DFT results

Q: What does DFT (PBE) give for ZnRuAs2 (space group R3m)?
A: The density of states within about 0.2 eV of the Fermi level is 0.735 states/eV per atom and the mean Fermi velocity is 3.751 10⁵ m/s.

Task: estimate the PBE0@PBE result for Mg3CdS4 (space group P-43m, no. 215) ((111)-plane biaxial strain: -3%).
Answer: calculated band gap 4.42 eV

Experimentally, unstrained Li3N (P6/mmm) has a volume of 11.36 Å³/atom (diffraction).
Q: What does SevenNet-l3i5+D3(BJ) (machine-learned potential) give for α-lithium nitride ((0001)-plane biaxial strain: -0.5%)?
A: The volume is 10.5 Å³ per atom.

Task: estimate the DFT (PBEsol) result for Sn3Ge3N8 (space group Pm, no. 6) ((001)-plane biaxial strain: -2.25%).
Answer: mean electron mass 0.17 electron masses

Task: estimate the DFT (LDA) result for Co2NiSi6 (space group Immm, no. 71).
Answer: lattice constant a 3.748 Å, lattice constant b 5.301 Å, lattice constant c 11.23 Å, density 5.137 g/cm³ and mean distance to the nearest neighbour 2.286 Å

Task: estimate the DFT (PBE) result for Ge3C (space group Cm, no. 8).
Answer: mean distance from the C site to its 4 nearest neighbours 2.022 Å

Q: What does rigid-ion Morse (force field) give for Ruddlesden-Popper Ba2ZrO4 (space group I4/mmm) (+3% uniaxial strain along [110])?
A: The energy relative to the unstrained cell is 7.737 meV/atom and the uniaxial stress, positive in tension is 4.811 GPa.

Q: What does DFT (PBEsol) give for TcO2 (space group I41/amd)?
A: The density of states within about 0.2 eV of the Fermi level is 0.783 states/eV per atom and the energy relative to the P21/c structure is 320.2 meV/atom.

Q: What does DFT (PBE) give for VSiC2 (space group P6_3mc, no. 186) (remark: doubtful: it includes the strain energy of another functional's geometry)?
A: The energy of formation is 0.09 eV per atom.

Task: estimate the DFT (r2SCAN) result for NbW2CN2 (space group Cm) (-0.75% biaxial strain in the (001) plane).
Answer: density of states within about 0.2 eV of the Fermi level 0.287 states/eV per atom

Q: What does rev-vdW-DF2 give for La2GeBr2 (space group R-3m, no. 166)?
A: The lowest optical phonon at the zone centre (negative if imaginary) is 65.79 cm⁻¹.

Measurements on La3In (Pm-3m) find a volume of 32.88 Å³/atom (diffraction).
Task: estimate the rVV10 result for L12 La3In (space group Pm-3m).
Answer: volume 33.4 Å³ per atom